DFT results

PBEsol predicts that WRu2Zn (space group #225) has a bulk resistivity at room temperature of 20.0 uOhm cm.
PBEsol predicts that In5As4Sb (space group #160) (remark: without LO-TO splitting) has a highest Γ-point phonon frequency of 216 cm^-1.
rigid-ion Morse (force field) gives K2NiF4-type Sr2TiO4 ((110) biaxial strain, ε = +0.5%) a softest optical mode frequency at q = 0 (negative if unstable) of 105.4 cm^-1.
r2SCAN gives AgGaCl3Br (space group #1) (+2% strain applied along the [100] axis) an elastic strain energy of 0.165 meV per atom and an applied uniaxial stress (σ > 0 for tension) of 0.085 GPa.
MACE-MPA-0 (machine-learned potential) gives ZrNi5 (space group #65) (remark: without LO-TO splitting) a highest Γ-point phonon frequency of 243 cm^-1.
optB88-vdW predicts that hcp Hf (space group P63/mmc) (-1% biaxial strain in the (10-10) plane) has a density of states within about 0.2 eV of the Fermi energy of 0.810 states/eV per atom, a Fermi velocity averaged over the Fermi surface of 3.923 10⁵ m/s, an elastic strain energy of 3.337 meV per atom and an average in-plane normal stress (+ tensile, − compressive) of -2.285 GPa.
HSE06 predicts that RbAgHfF6 (space group #149) has a ΔE_f of -3.14 eV atom⁻¹.
LDA gives CsRbSiH6 (space group #216) a polycrystalline P-wave velocity of 3.421 km s⁻¹, an aggregate shear-wave velocity V_S of 1.837 km s⁻¹ and a Θ_D (elastic) of 251.4 K.
optB86b-vdW predicts that CrB-type NbB (space group Cmcm) (+4.5% shear strain between [001] and [010]) has a theoretical energy gap of 0.00 eV. As measured, unstrained NbB (Cmcm) has a band gap of 0 eV (a metal, no gap).
PBEsol gives 8H-ZnS ((11-20) biaxial strain, ε = -0.8%) a theoretical lowest direct band-gap energy E_dir of 2.123 eV. Experiment gives unstrained ZnS (8H, P63mc) a band gap of 3.83 eV.
r2SCAN predicts that Sr2GeO4 (space group #139) has a mean atomic volume of 13.0 Å³/atom.
r2SCAN gives Cu2InGa (space group #123) (in the Ir2InGa lattice) (remark: without LO-TO splitting) a highest Γ-point phonon frequency of 167 cm^-1.
TM gives CaCdHgF6 (space group Imm2) a ΔE_f of -2.64 eV atom⁻¹.
SevenNet-l3i5 (machine-learned potential) predicts that TaMoGe2Si2 (space group #38) has a mean atomic volume of 15.0 Å³/atom.
PBEsol gives InAl3SbAs3 (space group #156) a mean atomic volume of 25.6 Å³/atom.
r2SCAN0 predicts that SrZrN2 (space group #166) ((0001) biaxial strain, ε = +3.6%) has a theoretical lowest direct band-gap energy E_dir of 2.626 eV.
HISS predicts that ScInZr2C4 (space group Cmmm) has a mean atomic volume of 13.0 Å³/atom.
PET-MAD-S 1.6 (machine-learned potential) predicts that AlIn3P3Sb (space group Pm) has a softest optical mode frequency at q = 0 (negative if unstable) of 50.46 cm^-1.
vdW-DF3-opt1 gives La2AsSe (space group #166) (remark: doubtful: it includes the strain energy of another functional's geometry) a ΔE_f of -1.86 eV atom⁻¹.
r2SCAN gives CaPtIn2 (space group #63) a lattice constant a of 4.427 Å, a b of 10.49 Å, a unit cell dimension c of 7.815 Å, a density of 8.507 g/cm^3, a mean nearest-neighbour distance of 2.822 Å and an average distance d_avg from Pt to the 9 nearest atoms of 2.898 Å. When CaPtIn2 (Cmcm) is measured, a = 4.396, b = 10.438, c = 7.812 Å (single crystal, single-crystal X-ray diffraction, on the paper's own axes).
PET-MAD-S 1.6 (machine-learned potential) predicts that ZrPt2 (space group #71) has a softest optical mode frequency at q = 0 (negative if unstable) of 73.53 cm^-1.
MACE-MPA-0 (machine-learned potential) predicts that In4Al3As2Sb5 (space group #160) has an arithmetic mean of the Voigt and Reuss shear moduli of 20.06 GPa, an isotropic Young's modulus in the Voigt–Reuss–Hill (VRH) scheme of 52.50 GPa, a stiffness matrix element C11 of 76.77 GPa, a stiffness matrix element C12 of 31.13 GPa, a stiffness matrix element C13 of 27.39 GPa and a stiffness matrix element C33 of 86.25 GPa.
HSE06 predicts that Mg2AlB6 (space group #166) has a theoretical energy gap of 0.00 eV.
LDA predicts that fluorite CaF2 has a mean atomic volume of 12.6 Å³/atom. As measured, CaF2 (Fm-3m) has a volume of 13.50 Å³/atom (100 K, diffraction).
mBEEF predicts that YTi2Ru3 (space group P4/mmm) has a theoretical energy gap of 0.00 eV.
AM05 gives VTiTaO6 (space group #102) (remark: doubtful: it includes the strain energy of another functional's geometry) a ΔE_f of -2.81 eV atom⁻¹.
r2SCAN predicts that HfAgGa2 (space group #123) has a density of states within about 0.2 eV of the Fermi energy of 0.297 states/eV per atom and a Fermi velocity averaged over the Fermi surface of 7.668 10⁵ m/s.
BEEF-vdW predicts that In2Al2Te3S3 (space group #8) has a hole effective mass m_h* harmonically averaged over directions of 0.525 m₀.
HSE03 gives In2Ga2NP2As (space group #25) a density of states within about 0.4 eV of the Fermi energy of 0.021 states/eV per atom and an In4NP2As–Ga4NP2As mixing energy (Pmm2 endmembers as reference) of 47.39 meV per atom.
PET-OMat-S (machine-learned potential) predicts that AgInSe2 (space group #156) has a ΔE_f of -0.36 eV atom⁻¹. When AgInSe2 (I-42d) is measured, the formation enthalpy is -241.8 kJ/mol, or -0.6265 eV/atom.
PET-OMat-S (machine-learned potential) predicts that MgCN2 (space group #166) has a mean atomic volume of 11.2 Å³/atom.
PBEsol+D3(BJ) predicts that BaBeAsH (space group #156) has an electron effective mass m* of 0.78 m₀.